1. ceria (CeO₂) in Fm3̄m: PBEsol cell volume per atom 13.1 Å³/atom; vs lab value: volume = 13.19 Å³/atom (295 K, diffraction)
2. Sn₂LaKO₆ in P4/mmm, +2% strain along [001], no Poisson relaxation: PBEsol calculated band gap 1.17 eV
3. ZrO2 in P42/nmc, -0.5% uniaxial strain along [110]: PBE0@PBE calculated band gap 6.81 eV; vs lab value: unstrained ZrO2 (tetragonal, P42/nmc): band gap = 5.8 eV
4. MnVSr₃O₈ in R3m, biaxial ε∥ = +1%, (0001) plane: LDA+U magnetic moment 0.15 μB/atom
5. TiSi in Cmmm, +1.5% biaxial strain in the (010) plane: RPBE (remark: without LO-TO splitting) highest-frequency Γ mode without LO–TO splitting 331 cm⁻¹
6. PtS in P42/mmc, +1% biaxial strain in the (100) plane: GFN1-xTB (tight binding) cell volume per atom 18.7 Å³/atom; vs lab value: unstrained PtS (P42/mmc): volume = 18.36 Å³/atom (diffraction)
7. V₃Se₄ in C2/m: LDA near-Fermi-level density of states (DOS, window half-width ≈ 0.2 eV) 0.665 states/eV per atom, degree of spin polarisation around EF 3.94 %, largest on-site spin moment 1.434 μB
8. MoWO₆ in P4/mmm, P = 12 GPa: r²SCAN volumetric strain -4.365 %
9. B4 MgO, +1.12% shear deformation between [11̄00] and [112̄0]: PBEsol calculated lowest direct bandgap 3.367 eV; vs lab value: unstrained MgO (Fm-3m): band gap = 7.7 eV (approximate)
10. GeSi₆C₆Sn in R3m: GFN1-xTB (tight binding) near-Fermi-level density of states (DOS, window half-width ≈ 0.4 eV) 0.089 states/eV per atom
11. Sn₂HfSiO₈ in Pmmm: SevenNet-0 (machine-learned potential) (remark: without LO-TO splitting) highest-frequency Γ mode without LO–TO splitting 838 cm⁻¹
12. NbSTe in P-6m2, +3.6% shear strain between [1-100] and [0001]: PBE+D3(BJ) near-Fermi-level density of states (DOS, window half-width ≈ 0.2 eV) 1.148 states/eV per atom, elastic strain energy 1.016 meV/atom, σ_shear 0.387 GPa
13. Al₄P₃As in Amm2, biaxial ε∥ = -3.6%, (001) plane: PET-OMat-S (machine-learned potential) minimum optical phonon frequency ω_min at the Γ point (imaginary modes negative) 69.29 cm⁻¹
14. SnHfCu₄O₈ in P2/m: PBE theoretical density 6.842 g/cm3, avg. NN distance rNN 1.982 Å, lattice parameter a 5.204 Å, lattice constant b 3.107 Å, lattice constant c 10.25 Å, lattice angle β of the conventional cell 95.87 °
15. Cd2WMoO8 in P2, +1.2% uniaxial strain along [001]: PBE cell volume per atom 13.1 Å³/atom
16. O3-NiO₂, biaxial ε∥ = +1.2%, (0001) plane: PBE+D3(BJ) perpendicular strain ε⊥ along the (0001) normal -0.664 %